1. AsTe3 (P2/m), no spin: r2SCAN+rVV10 E_form 0.1 eV/atom
2. BaCu5S4 (Cm): r²SCAN E_form -0.7 eV/atom
3. BaAu (Fm3̄m): PBE E_form -0.7 eV/atom
4. 1T-TiSeS (P3m1): rev-vdW-DF2 E_form -1.3 eV/atom
5. La₂MgPd₂ (P4/mbm): r²SCAN E_form -0.7 eV/atom
6. PbCu₂SiS₄ (P3₁): r²SCAN E_form -0.5 eV/atom
7. BaSnSi3O9 (P-6c2): r²SCAN E_form -2.9 eV/atom
8. Pt₂Be (I4/mcm): PBE E_form -0.5 eV/atom
9. MgAu₈ (P6̄2m): r²SCAN E_form -0.1 eV/atom
10. Th₂AuSi₃ (Imm2): r2SCAN+rVV10 E_form -0.8 eV/atom
11. tetragonal yttrium oxide chloride (P4/nmm): r2SCAN+D4 E_form -3.5 eV/atom [measured: formation enthalpy -1005 kJ/mol (powder, 298 K, solution calorimetry in 4 N HCl)]
12. silver(I) sulfide (Cmcm): r2SCAN+rVV10 E_form -0.1 eV/atom [measured: Ag2S (P21/c): formation enthalpy -32.6 kJ/mol]
13. cubic dicalcium silicide: r2SCAN+rVV10 E_form -0.5 eV/atom [measured: Ca2Si (Pnma): formation enthalpy -168 kJ/mol (powder, 298 K, Knudsen effusion mass spectrometry and microbalance)]
14. Pb₂LaF₇ (P1): r²SCAN E_form -3.3 eV/atom
15. CaCuSb (P6₃/mmc): r2SCAN+rVV10 E_form -0.8 eV/atom
16. Ti₂CBr₂ (R3̄m): r2SCAN+rVV10 E_form -1.3 eV/atom